Calculated properties

According to rSCAN, cubic HfTa3C4 (Pm-3m) has a volume of 11.4 Å³/atom. At the r2SCAN+SOC level, L12 Ni3Sn (+0.8% [001] uniaxial strain) shows a calculated band gap of 0.00 eV. When unstrained Ni3Sn (P63/mmc) is measured, the band gap is 0 eV (metallic, no gap). At the r2SCAN level, CdS (P42/mnm) shows a lattice constant a of 7.129 Å, a lattice constant c of 4.197 Å, a density of 4.500 g/cm³ and a mean distance to the nearest neighbour of 2.516 Å. Experiment gives CdS (phase not stated) a density of 4.82 g/cm³ (single crystal, hexagonal, class 6mm). At the PBEsol level, cubic NaAu3HfTe4 (P-43m) shows a volume of 30.3 Å³/atom. According to PBEsol, trigonal Sc2Ti3N4 (P-3m1) (remark: doubtful) has a density of states within about 0.2 eV of the Fermi level of 0.429 states/eV per atom. At the r2SCAN level, tetragonal GeMoO4 (I41md) shows a density of 6.194 g/cm³, a mean distance to the nearest neighbour of 1.909 Å, a lattice constant a of 6.395 Å, a lattice constant c of 6.098 Å and a mean distance from Ge to its 6 nearest neighbours of 1.916 Å. According to PBEsol, hexagonal ordered LiCuSe0.5Te0.5 (P-6m2) has a shear modulus (Hill average) of 15.47 GPa, a Young's modulus (Hill average) of 41.73 GPa, an elastic constant C11 of 126.2 GPa, an elastic constant C12 of 85.69 GPa, an elastic constant C13 of 21.54 GPa and an elastic constant C33 of 33.10 GPa. According to r2SCAN, monoclinic BaSrPtCl (P21/m) has a density of states within about 0.2 eV of the Fermi level of 0.381 states/eV per atom. According to PBEsol, monoclinic In2BiSbSe4 (P2/m) has a lowest optical phonon at the zone centre (negative if imaginary) of 41.27 cm⁻¹. At the vdW-DF2 level, CaPtAs (P-6m2) (on the lattice of LaPtAs) shows a resistivity times mean free path, ρλ (in the basal plane) of 15.52 10⁻¹⁶ Ω m² and a resistivity times mean free path, ρλ (along c) of 19.77 10⁻¹⁶ Ω m². According to PBEsol, monoclinic Sr2CdPbS4 (P2/m) has a bulk modulus of 60 GPa. At the HSEsol level, rhombohedral SrMgCu2 (R3m) shows a density of states within about 0.2 eV of the Fermi level of 0.398 states/eV per atom and a mean Fermi velocity of 7.214 10⁵ m/s. According to r2SCAN, tetragonal HfSc3Ta4Ga4 (I4mm) (-4.5% [100] uniaxial strain) has a lowest optical phonon at the zone centre (negative if imaginary) of 43.01 cm⁻¹. At the PBEsol level, trigonal ordered In0.75Al0.25P0.5Sb0.5 (P3m1) (at the lattice parameters of Ga3AlP2Sb2) shows a density of states within about 0.2 eV of the Fermi level of 0.124 states/eV per atom. According to PBEsol, wolframite-type ScNbO4 (+2% [001] uniaxial strain) has a volume of 11.6 Å³/atom. According to r2SCAN, trigonal ZrSn3S4Se4 (P3m1) (remark: doubtful: it includes the strain energy of another functional's geometry) has a formation energy of -0.72 eV/atom.